Simulation summary

chalcopyrite CuInSe2 [I-42d]
functional: HSE06
bulk modulus: 57 GPa
experimental value: bulk modulus = 72 GPa (X-ray diffraction in a diamond anvil cell)